Simulation summary

Crystal	Space group	Method	Result	experiment
ThZn2	P6/mmm	r2SCAN	volume 21.4 Å³ per atom	volume = 21.23 Å³/atom (diffraction)
RhTaO4	I41md	r2SCAN	shear modulus 94 GPa; Young's modulus 250 GPa	-